Calculated properties

Formula & Space group & Case & Theory & Remark & Result & experimental value \\
\hline
Ga5AlP3Sb3 & P3m1 & neutral Ga-site vacancy (V_Ga) (site 4 of 5), 36-atom cell, μ_i = μ_i(pure element) & PET-OMat-S (machine-learned potential) & - & formation energy 3.2 eV & - \\
BiSb3Te6 & Cm & neutral interstitial Sb (Sb_i), 30-atom cell, μ_i = μ_i(pure element) & r2SCAN & doubtful: it includes the strain energy of another functional's geometry & formation energy 2.2 eV & - \\
Sb2OTe2 & C2/m & neutral Sb-on-Te antisite (Sb_Te) (site 2 of 2), 30-atom cell, μ_i = μ_i(pure element) & PBE+D3(BJ) & - & formation energy 0.8 eV & - \\
InC & P63/mmc & (0001) surface, 5.0 Å film & r2SCAN & - & theoretical energy band gap 0.0 eV & - \\
InCl & - & (001) thin film, ~9 Å thick & PBE & - & VBM depth below vacuum 5.2 eV & - \\
tetragonal BaTiO3 & P4mm & neutral Ti vacancy, 30-atom cell, from the pure elements & revPBE & doubtful: it includes the strain energy of another functional's geometry & formation energy 13.6 eV & - \\
GaAl2As3 & P3m1 & neutral Al vacancy (site 2 of 2), 24-atom cell & PBEsol & - & theoretical largest energy gap near the Fermi level 0.864 eV; theoretical energy of the lowest unoccupied state relative to the highest occupied state 0.000 eV & - \\
body-centered cubic Mo & - & (110) surface, d_slab = 6.6 Å & PBE & - & work function 4.4 eV & work function 4.95 eV ((110) face) \\
Li2TaNbO6 & R3 & Sn incorporated on the Nb sublattice (Sn_Nb), substituted fraction x = 1/4 & PBEsol & - & energy of substitution 6.7 eV & - \\
face-centered cubic Au & - & substitutional Fe (Fe_Au), substituted fraction x = 1/27 & PBEsol & doubtful & average DOS within approximately ±0.4 eV of the Fermi level 0.384 states/eV per atom & - \\
Al3NPAs & P3m1 & - & PET-OMAD-S+D3(BJ) (machine-learned potential) & without LO-TO splitting & top zone-centre optical mode 680 cm^-1 & - \\
LaIrP & I41md & Se incorporated on the P sublattice (Se_P), substituted fraction x = 1/10 & PBE & doubtful: it includes the strain energy of another functional's geometry & energy of substitution 0.3 eV & - \\
CeCu2SiGe & I4mm & - & PBE & - & maximum atom-resolved spin moment 0.435 Bohr magnetons & - \\
IrNiSi2 & Pmn21 & (100) surface, d_slab = 3.5 Å & PBE & - & surface energy γ 1.8 J m-2 & - \\
FeGa3 & P42/mnm & - & RPBE & - & theoretical largest energy gap near the Fermi level 0.453 eV; theoretical energy of the lowest unoccupied state relative to the highest occupied state 0.453 eV & - \\
Si2CGe & R3m & (11-20) surface, 3.4 Å film & PBEsol & - & surface energy γ 0.5 J m-2 & - \\